Computed values

| Formula | Space group | Case | experimental value | Method | Remark | Result |
|---|---|---|---|---|---|---|
| Mn3RuSi4Y2 | P-4m2, #115 | - | - | PET-OMat-S (machine-learned potential) | - | shear modulus (Hill average) 74.26 GPa; Young's modulus (Hill average) 187.4 GPa; elastic constant C11 205.5 GPa; elastic constant C12 96.36 GPa; elastic constant C13 90.65 GPa; elastic constant C33 212.6 GPa |
| MgTiN2 | I-42d | - | - | MACE-MPA-0 (machine-learned potential) | - | shear modulus (Hill average) 58.15 GPa; Young's modulus (Hill average) 153.9 GPa; elastic constant C11 213.5 GPa; elastic constant C12 106.8 GPa; elastic constant C13 124.9 GPa; elastic constant C33 170.7 GPa |
| Cl6Fr2InK | Fm-3m, #225 | - | - | PET-MAD-S 1.6 (machine-learned potential) | - | shear modulus (Hill average) 9.59 GPa; Young's modulus (Hill average) 25.07 GPa; elastic constant C11 47.56 GPa; elastic constant C12 8.77 GPa; elastic constant C44 5.73 GPa; Poisson's ratio (Hill average) 0.307 |
| TiAuB | P-3m1 | - | - | MACE-MPA-0 (machine-learned potential) | - | shear modulus (Hill average) 32.16 GPa; Young's modulus (Hill average) 85.00 GPa; elastic constant C11 220.7 GPa; elastic constant C12 71.77 GPa; elastic constant C13 37.95 GPa; elastic constant C33 79.70 GPa |
| Al2AsGa2Sb3 | P3m1, #156 | - | - | PET-OMat-S (machine-learned potential) | - | shear modulus (Hill average) 29.43 GPa; Young's modulus (Hill average) 73.61 GPa; elastic constant C11 91.26 GPa; elastic constant C12 33.08 GPa; elastic constant C13 21.57 GPa; elastic constant C33 107.8 GPa |
| Tl2MgCl2I2 | I4/mmm | at 1.5 GPa | - | DFT (PBEsol) | - | shear modulus (Hill average) 13.67 GPa; Young's modulus (Hill average) 36.14 GPa; elastic constant C11 62.51 GPa; elastic constant C12 25.92 GPa; elastic constant C13 17.46 GPa |
| MnPt9Sc2 | I4/mmm, #139 | I4/mmm ordering, 67% unlike pairs | - | PET-OMat-S (machine-learned potential) | not the ground state | shear modulus (Hill average) 77.21 GPa; Young's modulus (Hill average) 200.0 GPa; highest zone-centre vibration of the computed cell 266.5 cm⁻¹; energy relative to the P4/mmm order 11.82 meV/atom; Poisson's ratio (Hill average) 0.295; longitudinal speed of sound in a polycrystal 3.987 km/s |
| Ba2F6Pd | I4/mmm, #139 | - | - | MACE-MPA-0 (machine-learned potential) | doubtful: it relaxed to a cell whose proportions differ from the given one's by over 8% | shear modulus (Hill average) 14.32 GPa; Young's modulus (Hill average) 39.08 GPa; elastic constant C11 103.3 GPa; elastic constant C12 26.01 GPa; elastic constant C13 37.05 GPa; elastic constant C33 49.07 GPa |
| La3RhS2 | I4/mmm, #139 | - | - | hybrid DFT (HSE06) | - | shear modulus (Hill average) 34.68 GPa; Young's modulus (Hill average) 89.94 GPa; elastic constant C11 99.73 GPa; elastic constant C12 60.11 GPa; elastic constant C13 47.92 GPa; elastic constant C33 159.6 GPa |
| CsHMoO9P2 | P21/c, #14 | - | - | PET-OMat-S (machine-learned potential) | - | shear modulus (Hill average) 10.73 GPa; Young's modulus (Hill average) 27.28 GPa; Poisson's ratio (Hill average) 0.272; longitudinal speed of sound in a polycrystal 3.313 km/s; transverse speed of sound in a polycrystal 1.856 km/s; elastic Debye temperature 241.1 K |
| SiSm2Zn | P4/mmm, #123 | - | - | SevenNet-0 (machine-learned potential) | - | shear modulus (Hill average) 16.62 GPa; Young's modulus (Hill average) 45.69 GPa; elastic constant C11 84.06 GPa; elastic constant C12 38.01 GPa; elastic constant C13 57.57 GPa; elastic constant C33 75.58 GPa |
| Fe5Mn2Pd3 | P2/m, #10 | - | - | MACE-MPA-0 (machine-learned potential) | - | shear modulus (Hill average) 66.91 GPa; Young's modulus (Hill average) 170.3 GPa; Poisson's ratio (Hill average) 0.273; longitudinal speed of sound in a polycrystal 4.880 km/s; transverse speed of sound in a polycrystal 2.728 km/s; elastic Debye temperature 383.7 K |
| WZrSiGe3 | C2 | - | - | PET-OMat-S (machine-learned potential) | - | shear modulus (Hill average) 94.03 GPa; Young's modulus (Hill average) 229.5 GPa; Poisson's ratio (Hill average) 0.220; longitudinal speed of sound in a polycrystal 5.451 km/s; transverse speed of sound in a polycrystal 3.265 km/s; elastic Debye temperature 423.8 K |
| ScTaMoIr | F-43m | - | - | PET-OMat-S (machine-learned potential) | - | shear modulus (Hill average) 81.71 GPa; Young's modulus (Hill average) 215.2 GPa; elastic constant C11 332.5 GPa; elastic constant C12 127.2 GPa; elastic constant C44 70.10 GPa; Poisson's ratio (Hill average) 0.317 |
| Cu3Se2 | R32 | - | - | SevenNet-l3i5 (machine-learned potential) | - | shear modulus (Hill average) 22.22 GPa; Young's modulus (Hill average) 60.20 GPa; elastic constant C11 114.1 GPa; elastic constant C12 63.62 GPa; elastic constant C13 49.04 GPa; elastic constant C33 83.34 GPa |
| AgInSe2 | Ama2, #40 | - | AgInSe2 (chalcopyrite, I-42d): Debye temperature = 138 K (single crystal); AgInSe2 (tetragonal chalcopyrite, I-42d): longitudinal speed of sound = 3.296 km/s (ceramic, ultrasonic resonance interference), transverse speed of sound = 1.515 km/s (ceramic, ultrasonic resonance interference) | MACE-MPA-0 (machine-learned potential) | - | shear modulus (Hill average) 9.66 GPa; Young's modulus (Hill average) 26.86 GPa; Poisson's ratio (Hill average) 0.390; longitudinal speed of sound in a polycrystal 3.142 km/s; transverse speed of sound in a polycrystal 1.335 km/s; elastic Debye temperature 146.0 K |